ordered Hg0.5Zn0.5S (Cm), [010] axis strained by +3%, remaining dimensions unchanged by DFT (PBEsol) -> calculated minimum vertical band gap 0.463 eV
Al1 Ga1 S3 (C2/m) by PBE+D3 -> calculated minimum vertical band gap 1.410 eV
Al1 B5 N6 (P-62m), uniaxial [1-100] strain of -4.5% by HSE06@PBE -> calculated minimum vertical band gap 5.278 eV
calcite-type ScBO3 (R-3c), (11-20)-plane biaxial strain: +2% by DFT (LDA) -> calculated minimum vertical band gap 3.903 eV
Mo2 S7 Se1 W2, freestanding sheet, in-plane ε_xx = ε_yy = +1% by DFT (PBEsol) -> calculated minimum vertical band gap 1.561 eV
As1 Be1 Li1 (P4/nmm), uniaxial [100] strain of +2% by GW (G₀W₀@PBE) -> calculated minimum vertical band gap 1.825 eV
Ge1 O4 Zn3 (R3m), (0001)-plane biaxial strain: +1% by DFT (LDA) -> calculated minimum vertical band gap 0.641 eV
Cd2Sn2S3Se (Cm) by HSE06@PBE -> calculated minimum vertical band gap 1.047 eV
K1 Rb1 S3 (Cmc21), uniaxial [001] strain of -1.5% by DFT (LDA) -> calculated minimum vertical band gap 1.298 eV
WMoS2Te2 (P3m1) by HSE06@PBE -> calculated minimum vertical band gap 1.863 eV
Ge2 Sb1 Sc1 Te5 (P3m1), (0001)-plane biaxial strain: +3% by rev-vdW-DF2 -> calculated minimum vertical band gap 0.363 eV
Ba1 O6 Sr1 Ti2 (R3m), +2% biaxial strain in (0001), no Poisson relaxation by DFT (PBEsol) -> calculated minimum vertical band gap 2.248 eV [expt.: Ba1 O6 Sr1 Ti2 (alloy, Pm-3m): smallest direct gap 3.96 eV (film, optical transmittance)]
Al1 N1 (F-43m) by HSE06@PBE -> calculated minimum vertical band gap 5.337 eV [expt.: Al1 N1 (F-43m): smallest direct gap 5.93 eV (film, spectroscopic ellipsometry)]
Bi1 Sb1 Se1 Te2, freestanding sheet by DFT (PBEsol) -> calculated minimum vertical band gap 0.937 eV
ordered Hf0.5Ti0.5O2 (P-4m2) by DFT (LDA) -> calculated minimum vertical band gap 2.433 eV
Al1 As2 Br2 Nb1, freestanding sheet, in-plane ε_xx = ε_yy = +1.6% by DFT (PBEsol) -> calculated minimum vertical band gap 0.801 eV
Hf1 O8 Si2 Zr1 (Amm2), under an applied pressure of 3 GPa by HSE06@PBE -> calculated minimum vertical band gap 4.719 eV
Cd1 P2 (P21/c) by DFT (r2SCAN) -> calculated minimum vertical band gap 0.732 eV [expt.: Cd1 P2 (P43212): band gap 2.02 eV (single crystal, 293 K)]
Ba2 O6 Sn1 Ti1 (Amm2), [001] axis strained by +1.5%, remaining dimensions unchanged by DFT (r2SCAN) -> calculated minimum vertical band gap 3.200 eV
Ag1 Cu1 O1 (Cmme), [001] axis strained by +3.6%, remaining dimensions unchanged by hybrid DFT (HSE06) (remark: doubtful: the step to a band edge, which was taken from another method's bands, may not hold here) -> calculated minimum vertical band gap 1.497 eV
rock-salt KF, [001] axis strained by +2%, remaining dimensions unchanged by hybrid DFT (HSE06) -> calculated minimum vertical band gap 8.152 eV [expt.: unstrained KF (NaCl structure, Fm-3m): band gap 11.0 eV (approximate value)]
Mg3ZnO4 (Pm-3m), -3% uniaxial strain along [111] by HSE06@PBE -> calculated minimum vertical band gap 4.855 eV
Y3GeN3O2 (Fmm2), +1.5% biaxial strain in the (001) plane, other dimensions held by HSE06@PBE -> calculated minimum vertical band gap 3.747 eV
Ge1 Hf5 N8 (R-3m) by WC -> calculated minimum vertical band gap 0.664 eV
beta-LaSc3B4O12, uniaxial [1-100] strain of -1% by DFT (PBE) -> calculated minimum vertical band gap 4.402 eV
Cd2 Mg1 S3 (P63mc), +2% biaxial strain in (10-10), no Poisson relaxation by DFT (r2SCAN) -> calculated minimum vertical band gap 1.969 eV
Hf1 O4 Si1 (I41md), under an applied pressure of 5 GPa by HSE06@PBE -> calculated minimum vertical band gap 5.362 eV
Ge1 N2 O1 Si1 (Cm), uniaxial [010] strain of -1.5% by HSE06@PBE -> calculated minimum vertical band gap 4.879 eV
CdSe (F-43m), on the lattice of CdS by GW (G₀W₀@PBEsol) -> calculated minimum vertical band gap 1.543 eV [expt.: unstrained CdSe (zincblende, F-43m): band gap 1.7 eV (300 K)]
CaSrO4 (I422), +3% uniaxial strain along [001] by optB86b-vdW -> calculated minimum vertical band gap 2.950 eV
calcite-type AlBO3 by HSEsol -> calculated minimum vertical band gap 7.848 eV
cubic BaZrO3 (Pm-3m), -1% uniaxial strain along [111] by HSE06@PBE -> calculated minimum vertical band gap 5.199 eV [expt.: unstrained BaZrO3 (cubic perovskite, Pm-3m): smallest direct gap 5.3 eV (Gamma-Gamma)]